Simulation summary

r2SCAN gives GeP (space group C2/m) a calculated density of 3.23 g/cc, a formation energy with respect to competing phases of 59 meV/atom and a cohesive energy of 3.60 eV per atom. Experimentally, GeP (tetragonal high-pressure phase (distorted NaCl), quenched, I4mm) has a density of 4.9 g/cm³ (X-ray density). the Hubbard-I limit (on PBEsol, with multiplets scaled to measurement) predicts that Sm2Mg3Tl (space group R-3m) has an unoccupied 4f state energy measured from the Fermi energy of 0.38 eV and a Hubbard-I lanthanide valency of 3.